DFT results

DFT (r2SCAN) predicts that K2S2O5 (P21/m) has a mean atomic volume of 18 A^3/atom. Measurements on K2S2O5 (P21/m) find a volume of 17.50 Å³/atom (diffraction).